Computed values

Formula & Symmetry & System & Functional & Remark & Result & observed \\
\hline
Cs₂GeBr₆ & Fm-3m, No. 225 & - & HISS+SOC & - & calculated lowest direct bandgap 2.477 eV; hole effective mass (harmonic mean over directions) 1.450 m_0 & - \\
ZrTiO₄ (zirconium titanate) & P-42₁m, No. 113 & - & GGA-PBEsol & - & calculated lowest direct bandgap 2.430 eV & ZrTiO4 (alloy, Pbcn): band gap 3.65 eV (diffuse reflectance at room temperature) \\
Ag₂ZnIn₂S₅ & Cm, No. 8 & - & GGA-PBEsol & doubtful: the gap is so narrow that the bands may be crossed or inverted & calculated lowest direct bandgap 0.118 eV & - \\
CaBiO₂Cl & P2₁/m, No. 11 & (010) face, thickness t = 6.1 Å & r²SCAN & - & calculated lowest direct bandgap 3.616 eV & - \\
As & P-3m1 & sheet, 1 layer & r2SCAN+D4 & - & calculated lowest direct bandgap 2.439 eV & bulk As (Cmce): band gap 0.29 eV (quoted from a scanning tunnelling study) \\
YSc₄N₅ & I4/m, No. 87 & (100) face, thickness t = 10.8 Å & HSE & - & calculated lowest direct bandgap 1.679 eV & - \\
KLi₂AcBi₂ & P-3m1, No. 164 & (11-20) face, thickness t = 9.8 Å & HSE & - & calculated lowest direct bandgap 1.048 eV & - \\
Sc₂CrH₆ & Fm-3m, No. 225 & (111) face, thickness t = 7.5 Å & HISS & - & calculated lowest direct bandgap 1.898 eV & - \\
Mo₂SSeTe₂ & C2/m, No. 12 & sheet, 1L & evGW0@r2SCAN & - & calculated lowest direct bandgap 2.315 eV & - \\
In₂GeTe & I-42d, No. 122 & - & r2SCAN+D3(BJ)-ATM+SOC & doubtful: the gap is so narrow that the bands may be crossed or inverted & calculated lowest direct bandgap 0.082 eV & - \\
HfTiPt2Se8 & C2 & sheet, 2 layers & HSE06+D3(BJ) & - & calculated lowest direct bandgap 1.382 eV & - \\
LiMgInO₃ & Imm2, No. 44 & (010) face, thickness t = 6.4 Å & MGGAC & - & calculated lowest direct bandgap 3.172 eV & - \\